DFT results

[r2SCAN] rhombohedral SnPbSeTe (space group R3m, No. 160): theoretical direct band gap = 0.483 eV
[r2SCAN+rVV10] orthorhombic HfZr2SiO8 (space group Pmm2, No. 25): theoretical direct band gap = 2.425 eV
[PBE] rhombohedral Mn2ZrTiO6 (space group R3, No. 146), (0001) biaxial strain, ε = -1.5%: theoretical direct band gap = 1.280 eV
[mBJ] cassiterite (tin dioxide): theoretical direct band gap = 2.846 eV [observed: band gap = 3.5 eV (rutile)]
[r2SCANh] orthorhombic ordered Sn0.5Ge0.5O2 (space group Pmn21, No. 31): theoretical direct band gap = 2.584 eV
[HSE06] tetragonal Ba2SnTiO6 (space group P4/mmm, No. 123), input structure in space group P4/mmm: theoretical direct band gap = 3.373 eV
[GLLB-SC] alpha-quartz silica, under biaxial strain of +2% in the (0001) plane, other dimensions fixed: theoretical direct band gap = 9.979 eV [observed: unstrained SiO2 (P42/mnm): optical gap = 8.75 eV (single crystal, 290 K, optical absorption threshold)]
[HSE06@PBE] tetragonal ordered Hf0.5Zr0.5O2 (space group P-4m2, No. 115), under biaxial strain of +1.6% in the (001) plane, other dimensions fixed: theoretical direct band gap = 6.141 eV
[LDA] tetragonal ordered Si0.5Ge0.5O2 (space group P-4m2, No. 115) (remark: doubtful: it relaxed to a cell whose proportions differ from the given one's by over 8%): theoretical direct band gap = 3.137 eV
[HSE06@PBE] monoclinic ordered AlSe0.625S0.375 (space group Pm, No. 6): theoretical direct band gap = 1.892 eV
[HSE06] trigonal GaAl2P3 (space group P3m1, No. 156): theoretical direct band gap = 3.027 eV
[HSE06@PBE] Ag3AsS3 (space group R3c): theoretical direct band gap = 2.320 eV [observed: smallest direct gap = 2.17 eV (optical absorption)]
[PBEsol] rhombohedral La2YAlO6 (space group R-3, No. 148): theoretical direct band gap = 4.238 eV
[HSE06] wurtzite boron nitride: theoretical direct band gap = 9.907 eV [observed: BN (hexagonal (h-BN), P63/mmc): smallest direct gap = 6.45 eV (film, doped, 300 K, photocurrent excitation spectroscopy)]
[PBEsol+D3(BJ)] SiBr4 (space group P21/c), at 1 GPa: theoretical direct band gap = 4.148 eV
[HSE06@PBE] Re3Te2Se2Br, 2D form, +1% equibiaxial in-plane strain: theoretical direct band gap = 1.794 eV
[HSE06@PBE] PbF2 (space group P42/mnm), at 2.5 GPa: theoretical direct band gap = 4.935 eV [observed: PbF2 (CaF2 type, Fm-3m) at ambient pressure: band gap = 5.0 eV (approximate)]
[PBE0@PBE] AgInSeS (space group I212121), on the lattice of AgGaSeS: theoretical direct band gap = 2.053 eV
[HSE06@PBE] theta-alumina, (001) biaxial strain, ε = -4.5%: theoretical direct band gap = 7.255 eV [observed: unstrained Al2O3 (α (sapphire), R-3c): band gap = 8.8 eV]
[HSE06] monoclinic protactinium oxytribromide (PaOBr3) (space group C2/m, No. 12), +1.2% shear, axes [100] and [010]: theoretical direct band gap = 3.147 eV
[r2SCAN] monoclinic GeCSi10 (space group Cm, No. 8), +2.25% shear, axes [010] and [001]: theoretical direct band gap = 0.145 eV
[HSE06] monoclinic AuSbV2O7 (space group C2, No. 5), (001) biaxial strain, ε = +3%: theoretical direct band gap = 3.048 eV
[PBE] tetragonal HfZr2TiO8 (space group I-42m, No. 121): theoretical direct band gap = 3.595 eV
[LDA] ZrGeO4 (space group Cmmm), +3% uniaxial strain along [100]: theoretical direct band gap = 1.214 eV